According to DFT (r2SCAN), ScBe2H (P-6m2, #187) has a volume of 10 Å³ per atom.
At the DFT (r2SCAN) level, Cs3Bi (tricesium bismuthide) (Fm-3m, #225) shows a volume of 52 Å³ per atom.
According to r2SCAN+rVV10, RbNaF2 (P4/nmm, #129) has a volume of 17 Å³ per atom.
According to r2SCAN+rVV10, BaSr3H4I4 (P4mm) has a volume of 26 Å³ per atom.
At the DFT (r2SCAN) level, Sc4GeAs3 (Pm-3m, #221) shows a volume of 21 Å³ per atom.
According to r2SCAN+rVV10, BaPd2P2 (I4/mmm, #139) has a volume of 19 Å³ per atom.
According to DFT (r2SCAN), V2B2P (P-6m2) has a volume of 10 Å³ per atom.
According to DFT (r2SCAN), BaNd3ON3 (P4/mmm) has a volume of 18 Å³ per atom.
According to DFT (r2SCAN), Ba2PdTl (P-3m1, #164) has a volume of 37 Å³ per atom.
At the DFT (r2SCAN) level, SrMgGa (P4/nmm, #129) shows a volume of 28 Å³ per atom.
At the rev-vdW-DF2 level, HgO (I4/mmm) shows a volume of 15 Å³ per atom. Experimentally, HgO (Imm2) has a volume of 16.13 Å³/atom (diffraction).
According to DFT (r2SCAN), LaRu2Ga2H (P4/mmm, #123) has a volume of 16 Å³ per atom.